Calculated properties

formula; symmetry; system; method; calculated band-gap energy [eV]; experiment
diiron silicide; P-3m1; under biaxial strain of -0.5% in the (0001) plane; PBEsol+SOC; 0.0; -
Mg2OS; Pmmn; -; evGW@r2SCAN; 5.7; -
ScHfRuCu; F-43m; -; r2SCAN meta-GGA; 0.0; -
Pt8Cu; I4/mmm; -; DFT (PBEsol); 0.0; -
MgZnO2; I41/amd; -2.4% uniaxial strain along [001], other dimensions held; HSE12s; 4.5; Mg0.5Zn0.5O (alloy): band gap = 4.5 eV (film, metastable solid solution)
Ti2NiB2; P4/mbm; -; HSE06 hybrid DFT; 0.0; -
zinc blende ZnS; -; under biaxial strain of +1% in the (110) plane; evGW0@r2SCAN; 3.6; unstrained ZnS (sphalerite, F-43m): band gap = 3.6 eV (at Γ)
YScInN3; P3m1; -; HSE06 hybrid DFT; 2.2; -
hexagonal close-packed titanium; -; uniaxial strain ∥ [0001]: +2%; HSE06 hybrid DFT; 0.0; unstrained Ti (P63/mmc): band gap = 0 eV (a metal, no gap)
CaAg3Al2; Cmmm; -; HSEsol+SOC; 0.0; -
MgAu3B; Amm2; -; HSE06 hybrid DFT; 0.0; -
Sr2CaMgO4; I-4m2; -; HSE06 hybrid DFT; 5.1; -
AlInSi2S6; Cm; under uniaxial strain of +2.4% in the [100] direction, other dimensions fixed; HSE06+D3(BJ); 1.9; -
InAl5As3P3; P3m1; -; HISS; 1.5; -
InGa5Sb6; P-4m2; -; DFT (PBEsol); 0.0; -
Cd2Zn4Se4STe; P1; on the lattice of Mg2Zn4Se4STe; DD-r2SCANH; 2.7; -
ScWN3; Ama2; at the lattice parameters of YWN3; DD-RSH-CAM; 2.3; -
wurtzite cadmium monosulfide; P63mc; uniaxial strain ∥ [1-100]: -2.25%; optB86b-vdW; 1.0; unstrained CdS (P63mc): band gap = 2.4 eV (bulk)
MgCd3S4; P3m1; -; HSE06 hybrid DFT; 2.5; -
Li3PO4; I-42m; -; HSE06 hybrid DFT; 8.0; Li3PO4 (Pnma): optical gap = 8.16 eV (single crystal, 293 K, optical absorption edge at K = 100 cm-1)
Sc3S2; R-3m; uniaxial strain ∥ [0001]: +2.4%; r2SCAN meta-GGA; 0.0; -
carborundum; Imm2; -; HSE06 hybrid DFT; 1.3; SiC (4H): band gap = 3.2 eV (approximate value)
BaCdIn3; I-4m2; uniaxial strain ∥ [100]: -2%; r2SCAN+SOC; 0.0; -
ZrAuIn; P63/mmc; -; DFT-LDA; 0.0; -
CaAl2Te4; P4/nbm; -; HSE06 hybrid DFT; 2.0; -
ZnV4GaC2; P-6m2; at the lattice parameters of MgV4GaC2; HSE06 hybrid DFT; 0.0; -
SrMg2InSn; I4mm; +3.6% shear deformation between [110] and [001]; MS1; 0.0; -
zinc blende boron monoarsenide; -; under uniaxial strain of +3% in the [001] direction, other dimensions fixed; M11-L; 1.5; unstrained BAs (zincblende, F-43m): band gap = 1.82 eV
MgYGaGe2; P3m1; -; WC; 0.0; -
tungstia; Pbcm; -; HSE06 hybrid DFT; 2.7; WO3 (phase not stated): band gap = 2.8 eV (orthorhombic)
Fe3MgSn2; P6/mmm; -; DFT (PBEsol); 0.0; -
TiNbAu; P4/nmm; uniaxial strain ∥ [100]: +2.4%; HSE06 hybrid DFT; 0.0; -